Calculated properties

With DFT-PBEsol, we obtain for As4N6O (Pnnm) a θ_D^el of 438.1 K.
Calculations on Ti3Sn (Cmcm) (at 8 GPa) with OFR2 yield a cell volume per atom of 16.6 Å^3/atom.
With DFT-PBEsol, we obtain for Ni5Cu2Au2 (Immm) (+1% biaxial strain in the (001) plane) a maximum first-shell Ni–neighbour separation r_max of 2.671 angstrom and a (001) out-of-plane strain of -0.879 %.
With GFN1-xTB (tight binding), we obtain for CSi5 (C222) (+1.5% biaxial strain in the (010) plane) a cell volume per atom of 18.1 Å^3/atom.
Calculations on palmierite-type barium orthovanadate with DFT-PBEsol yield a cell volume per atom of 15.6 Å^3/atom. In experiments on it, the volume is 15.70 Å³/atom (diffraction).
With DFT-HSE06, we obtain for In₂BiTe (P4/mmm, no. 123) a density of states within about 0.2 eV of the Fermi energy of 0.316 states/eV per atom, a mean Fermi velocity ⟨v_F⟩ of 10.95 10⁵ m/s, a polycrystalline shear modulus in the Voigt-Reuss-Hill approximation of 22.48 GPa, a Hill Young's modulus E_H of 58.35 GPa, a second-order elastic constant C11 of 73.80 GPa and a second-order elastic constant C12 of 49.92 GPa.
Calculations on ordered Ge₀.₅Sn₀.₅Te (P4/mmm, no. 123) with PET-OMat-S (machine-learned potential) yield a K_0 of 42 GPa.
Calculations on Mg₂Co₂Ga (Immm, no. 71) (at the lattice parameters of Mg₂Pd₂Ga) with TM yield a density of states within about 0.2 eV of the Fermi energy of 0.743 states/eV per atom, a spin polarization around the Fermi energy of -41.73 % and a highest spin magnetic moment among all atomic sites of 0.980 Bohr magnetons.
Calculations on K5HBr4 (R-3m) with DFT-HSE06 yield a D_calc of 2.488 g/cm^3, an average nearest-neighbor distance ⟨d_NN⟩ of 3.233 angstrom, a lattice parameter along the a axis of 4.595 angstrom, a lattice constant c of 56.52 angstrom and a mean distance d_avg of the 6 nearest atoms from the Br site of 3.304 angstrom.
With rev-vdW-DF2, we obtain for CeOI₂ (R3m, no. 160) a D_calc of 6.261 g/cm^3, an average nearest-neighbor distance ⟨d_NN⟩ of 2.778 angstrom, a lattice parameter along the a axis of 3.936 angstrom, a lattice constant c of 24.31 angstrom and a mean distance d_avg of the 3 nearest atoms from the Ce site of 2.273 angstrom.
Calculations on La₂Pd₄Al₃Si (P4̄m2, no. 115) with SevenNet-0 (machine-learned potential) (remark: without LO-TO splitting) yield a maximum zone-center phonon frequency (no LO-TO splitting) of 266 1/cm.
With DFT-PBEsol, we obtain for Au₂SnBi (Cm, no. 8) a cell volume per atom of 23.8 Å^3/atom.